GeSiN2 (P3m1) by LDA → directionally averaged hole effective mass (harmonic mean) 0.525 m₀
NaCaAsO$_4$ (Pnma, #62) by PET-OMat-S (machine-learned potential) → atomic volume 14.9 Å³/atom [expt.: volume = 14.32 Å³/atom (173 K, diffraction)]